Task: estimate the PBEsol result for CaPd5 (P6/mmm) (on the lattice of CaCu5).
Answer: ⟨dNN⟩ 2.538 Å and average Pd-site bond length (first coordination sphere) 2.482 Å

When PbS0.5Se0.5 (alloy, Fm-3m) is measured, the band gap is 0.33 eV (300 K).
Task: estimate the revPBE result for ordered PbS0.5Se0.5 (C2/m, monoclinic).
Answer: calculated energy band gap 0.69 eV